Calculated properties

- Gd2 Ru1 Sn2 in C2/m, No. 12: PBE+U lattice constant a 11.34 Å, lattice constant b 4.575 Å, lattice constant c 11.01 Å, β of the conventional cell 118.3 °
- nickel in Fm-3m, No. 225, +0.8% uniaxial strain parallel to [001]: PBE density of states within about 0.2 eV of the Fermi level 1.551 states/eV per atom, mean Fermi velocity 3.010 10⁵ m/s, spin polarisation near the Fermi level -78.43 %, largest spin moment on one atom 0.643 μB; vs expt.: unstrained Ni (Fm-3m): ordered moment 0.6 μB (for Ni, reduced to saturation at 0 K)
- Sc3RuIr2P3 in Amm2, -1% biaxial strain in the (010) plane: PBEsol density of states within about 0.2 eV of the Fermi level 0.511 states/eV per atom, energy relative to the unstrained cell 3.721 meV/atom, mean in-plane stress, positive in tension -3.939 GPa
- La2 O6 Pb1 Zn1 in P4/mmm, No. 123: PBE+D3(BJ) (remark: doubtful: it includes the strain energy of another functional's geometry) formation energy -2.0 eV per atom
- Ca3 Cr1 O6 Zn1 in R-3c, No. 167: PBE+U lattice constant a 9.252 Å, lattice constant c 10.71 Å
- SnSi3 in P3m1: PBEsol lowest optical phonon at the zone centre (negative if imaginary) 64.44 cm⁻¹
- Cu1 In1 Li1 S3 in Imm2, No. 44: revPBE+D3(BJ) volume 18 Å³ per atom
- carborundum in C2/m, No. 12: GFN1-xTB (tight binding) volume 12 Å³ per atom; vs expt.: SiC (51-layer polytype, R3m): volume 10.34 Å³/atom (diffraction)
- ordered GaTe0.5Se0.5, 2D sheet: PBEsol lowest optical phonon at the zone centre (negative if imaginary) 47.96 cm⁻¹
- Ge1 Ni1 Pt1 Si1 in P21/m, No. 11: PET-OMat-S (machine-learned potential) formation energy -0.5 eV per atom
- ordered GaP0.5As0.5 in P-4m2, No. 115, in the unit cell of In2PAs: PBE (remark: doubtful) elastic constant C44 30.88 GPa, Poisson's ratio (Hill average) -0.026, longitudinal speed of sound in a polycrystal 3.920 km/s, transverse speed of sound in a polycrystal 2.807 km/s, elastic Debye temperature 297.9 K
- Ga2AlSb3 in I-4m2: LDA calculated smallest direct gap 0.381 eV
- ordered GaAs0.2Sb0.8 in R3m, No. 160, (10-10) in-plane biaxial strain of +2%, no out-of-plane cell relaxation: PBEsol density of states within about 0.2 eV of the Fermi level 0.029 states/eV per atom, energy relative to the unstrained cell 8.088 meV/atom, mean in-plane stress, positive in tension 2.397 GPa
- Fe1 Ni1 in C2/m, No. 12: PBEsol density of states within about 0.2 eV of the Fermi level 0.887 states/eV per atom, mean Fermi velocity 2.982 10⁵ m/s, spin polarisation near the Fermi level -62.81 %, largest spin moment on one atom 2.625 μB; vs expt.: Fe1 Ni1 (alloy, Fm-3m): ordered moment 2.6 μB (for Fe, neutron diffuse scattering)
- Ge1 N4 Sn2 in Pm, No. 6: PBE electron effective mass 0.14 electron masses
- Ba1 Fe2 Hf1 Si2 in P4mm, No. 99, +0.8% biaxial strain parallel to (100): SevenNet-0 (machine-learned potential) energy relative to the unstrained cell 0.811 meV/atom, mean in-plane stress, positive in tension 0.783 GPa
- rock salt zirconium(III) nitride in Fm-3m, No. 225: PBEsol formation energy -2.0 eV per atom; vs expt.: formation enthalpy -365.3 kJ/mol (298 K, NIST-JANAF thermochemical tables)
- CoAg in R-3m, spins ferromagnetic: PBEsol volume 14 Å³ per atom
- Ca2ZrHfO6 in R3m: SCAN (remark: doubtful: it includes the strain energy of another functional's geometry) energy relative to the P4/mmm structure -38.72 meV/atom
- C3 N5 Zr8 in Cm, No. 8: PET-OMat-S (machine-learned potential) formation energy -1.5 eV per atom
- rubidium fluoride in F-43m, No. 216: B3LYP calculated smallest direct gap 7.025 eV; vs expt.: RbF (Fm-3m): band gap 10.3 eV
- Ge3 N8 Si1 Sn2 in Pm, No. 6: PET-OMat-S (machine-learned potential) volume 14 Å³ per atom
- S1 Se1 Te2 Zn4 in P2/m, No. 10: MACE-MPA-0 (machine-learned potential) volume 21 Å³ per atom
- A-type lanthanum sesquioxide, +0.8% biaxial strain parallel to (0001): r²SCAN energy relative to the unstrained cell 1.395 meV/atom, mean in-plane stress, positive in tension 1.794 GPa